Task: estimate the OFR2 result for ScLuP2 (space group R-3m, no. 166).
Answer: mean atomic volume 19.5 Å^3/atom

Task: estimate the PBEsol result for SnNiIr2 (space group P4/mmm, no. 123).
Answer: mean atomic volume 14.5 Å^3/atom

Task: estimate the OFR2 result for AuMgSb (space group P6_3mc, no. 186).
Answer: mean atomic volume 22.2 Å^3/atom

Task: estimate the r²SCAN result for CuCo3Mo3 (space group R3m, no. 160) (remark: doubtful).
Answer: mean atomic volume 13.3 Å^3/atom

Task: estimate the PBEsol result for Ti2Sb (space group Pnma).
Answer: mean atomic volume 18.2 Å^3/atom

Task: estimate the PET-OMat-S (machine-learned potential) result for Ni2Pt2RuMn (space group P2/m, no. 10).
Answer: mean atomic volume 13.3 Å^3/atom

Task: estimate the GFN1-xTB (tight binding) result for VTi2ZrC4 (space group C2/m, no. 12) ((001) biaxial strain, ε = -3.6%).
Answer: mean atomic volume 9.4 Å^3/atom

Task: estimate the r2SCAN+D3(BJ) result for C4H6N4O3Se2 (space group P-1) (at 1 GPa).
Answer: mean atomic volume 10.5 Å^3/atom

Q: What does PBEsol+SOC give for rock-salt YSe (space group Fm-3m)?
A: The mean atomic volume is 23.0 Å^3/atom.
Experiment gives YSe (Fm-3m) a volume of 23.76 Å³/atom (diffraction).

Task: estimate the LDA result for AlIn5N4Sb2 (space group P3m1, no. 156).
Answer: mean atomic volume 18.6 Å^3/atom

Task: estimate the r2SCAN+D3(BJ) result for CH4N2Se (space group Pmc2_1, no. 26).
Answer: mean atomic volume 11.6 Å^3/atom

Q: What does HSE06 give for NiLuLiGe (space group F-43m, no. 216)?
A: The mean atomic volume is 14.8 Å^3/atom.

Q: What does r2SCAN+D3(BJ) give for I3F (space group Cmc2_1, no. 36)?
A: The mean atomic volume is 36.1 Å^3/atom.

Task: estimate the r²SCAN result for Al7Au2Y3 (space group R-3m, no. 166).
Answer: mean atomic volume 19.2 Å^3/atom

Q: What does r²SCAN give for CuMgCl3 (space group R-3, no. 148) (remark: doubtful: it relaxed to a cell whose proportions differ from the given one's by over 8%)?
A: The mean atomic volume is 21.1 Å^3/atom.

Q: What does PET-OMat-S (machine-learned potential) give for In6ScCa (space group P4/mmm, no. 123)?
A: The mean atomic volume is 25.1 Å^3/atom.